DFT results

## YAgS2 in I4_1md
r²SCAN results
high-frequency dielectric constant ε∞: 6.84
minimum optical vibrational frequency: 7 1/cm
highest zone-centre phonon wavenumber with the longitudinal-optical (LO) correction: 345 1/cm
vibrational frequency of silver moving in phase with its own copies: 48 1/cm

## IrGaGe in Cm
anisotropic Eliashberg theory in PBEsol results
anisotropic Eliashberg Tc: 1.5 K

## Re2O5(SO4)2 in Pbcm
r2SCAN+rVV10 results
ΔEf: -1.48 eV atom⁻¹

## CsGdS2 in R-3m
r2SCAN+rVV10 results
mean atomic volume: 29.3 Å³/atom
measured: volume 29.41 Å³/atom (293 K, diffraction)

## Au3ScCl6 in P-31c
r2SCAN+rVV10 results
density ρ: 5.93 g/cm3
ΔE vs. competing phases: 40 meV/atom
crystal binding energy relative to isolated atoms: 3.51 eV atom⁻¹

## Li3NbO4 in C2/m
r2SCAN+rVV10 results
magnetization M: 0.00 μB per atom

## Cd2O(SO4) in C2/m
r2SCAN+D4 results
theoretical smallest direct band-gap energy Eg,dir: 3.02 eV

## Sc2MgTl in Fm-3m
PBEsol results
density ρ: 6.03 g/cm3
density of states at the Fermi level: 1.05 per eV per atom

## K2Pt in I4/mcm
r²SCAN results
magnetization M: 0.08 μB per atom

## Ba3Ga3NbSi2O14 in P321
PBEsol results
density ρ: 5.09 g/cm3

## Sc2ZrO5 in P-1
r²SCAN results
density ρ: 4.59 g/cm3
ΔE vs. competing phases: 44 meV/atom
crystal binding energy relative to isolated atoms: 7.26 eV atom⁻¹

## AgPbCl3 in R3c
r2SCAN+rVV10 results
mean atomic volume: 27.1 Å³/atom

## RaPtF6 in R-3
r²SCAN results
ΔEf: -2.66 eV atom⁻¹

## TaNbS4 in P-6m2
r2SCAN+rVV10 results
mean atomic volume: 19.5 Å³/atom

## NaSiP in R3m
PBE results
mean atomic volume: 21.1 Å³/atom

## Sm2O2S in P-3m1
HSE06 results
remark: 4f levels left out
theoretical smallest direct band-gap energy Eg,dir: 4.42 eV